DFT results

Crystal  Space group  Case  measured  Theory  Remark  Result
TiFeB2  Pmn21  (100) surface, 6.0 Å film  -  GGA-PBE  not the ground state  density of states within about 0.2 eV of the Fermi level 0.555 states/eV per atom; spin polarisation near the Fermi level -6.31 %; largest spin moment on one atom 1.091 μB
Cd$_3$SSe$_2$  Cm, #8  neutral cadmium vacancy defect (site 6 of 6), 36-atom supercell, referenced to the pure elements  -  r2SCAN+D4  doubtful: it includes the strain energy of another functional's geometry  defect formation energy 4.20 eV
CdYRbN$_2$  P222, #16  -  -  r2SCANh  -  calculated band gap 1.13 eV
β-LiPb  Pm-3m  (110) surface, 7.6 Å film  -  GGA-PBE  -  calculated band gap 0.00 eV
Mo2SSe3  P3m1  neutral Mo vacancy (next to 6 Se), under -1% of biaxial strain in the (0001) plane, 24-atom cell, from the pure elements  -  LDA  doubtful: it includes the strain energy of another functional's geometry  defect formation energy 5.18 eV
InBSb$_2$  P$\bar{4}$m2, #115  -  -  GGA-PBEsol  -  density of states within about 0.4 eV of the Fermi level 0.170 states/eV per atom
TiWSiGe  Pmm2, #25  substitutional niobium on the tungsten site, 1/8 substitution  -  r²SCAN  -  substitution energy -0.82 eV
wurtzite ZnSe  P6$_3$mc, #186  (11$\bar{2}$0) surface plane, slab thickness = 8.1 Å  bulk ZnSe (wurtzite, P63mc): band gap 2.8 eV (0 K, direct)  HSE06@PBE  -  calculated band gap 2.99 eV
CdSiCTe  P3m1  -  -  GGA-PBEsol  -  lattice constant a 3.859 Å; lattice constant c 6.761 Å
PtCoO2  R-3m  (11-20) surface, 5.7 Å film  bulk PtCoO2 (delafossite 3R, R-3m): band gap 0 eV (metallic, no gap)  WC  -  calculated band gap 0.00 eV
TaMoSe4  P-6m2  neutral Mo vacancy, under -0.75% of biaxial strain in the (0001) plane, 24-atom cell, from the pure elements  -  optB88-vdW  doubtful: it includes the strain energy of another functional's geometry  defect formation energy 4.78 eV
GaB$_4$P$_5$  Cm, #8  substitutional silicon on the boron site (site 2 of 4), 1/12 substitution  -  GGA-PBEsol  -  lattice constant a 11.06 Å; lattice constant b 3.343 Å; lattice constant c 8.253 Å; mean distance from the doped site to its 4 nearest neighbours 2.212 Å; change in volume per atom 2.988 %